Simulation summary

Crystal & Space group & System & Functional & Atomic volume [Å3/atom] & experiment \\
\hline
tetragonal Co2SiGe & P4/mmm, tetragonal & -1% [110] uniaxial strain & PET-OMat-S (machine-learned potential) & 11.6 & - \\
trigonal LiNa3S4 & P3m1, trigonal & under biaxial strain of -1% in the (0001) plane & PBEsol & 20.0 & - \\
orthorhombic Ni2GeSi & Pmm2, orthorhombic & +2.4% [001] uniaxial strain & MACE-MPA-0 (machine-learned potential) & 12.5 & - \\
MgCr4S8 & R3m & +3% uniaxial strain along [11-20] & PBE & 18.5 & - \\
monoclinic Mo2SiGe3 & Pm, monoclinic & at 15 gigapascals & PW91 & 14.6 & - \\
rhombohedral Co3Mg2LiO8 & R3m, rhombohedral & - & PBEsol & 9.5 & - \\
hexagonal W3V2N5 & P-6m2, hexagonal & +2.4% [0001] uniaxial strain & PBE & 9.9 & - \\
GaAlAsSb & R3m & -1% biaxial strain in the (10-10) plane & PBE & 26.5 & - \\
cubic Rh3Pd & Pm-3m, cubic & - & PBE & 14.4 & - \\
orthorhombic Sn2S3Se & Imm2, orthorhombic & - & PET-OMat-S (machine-learned potential) & 25.1 & - \\
monoclinic ZrGeO4 & P21/m, monoclinic & at 6 gigapascals & MACE-MPA-0 (machine-learned potential) & 11.2 & ZrGeO4 (I41/a) at ambient pressure: volume 10.41 Å³/atom (diffraction) \\
δ-MoN & P63mc, hexagonal & under biaxial strain of +0.75% in the (0001) plane & PET-OMAD-S (machine-learned potential) & 9.9 & unstrained MoN (P63mc): volume 10.01 Å³/atom (diffraction) \\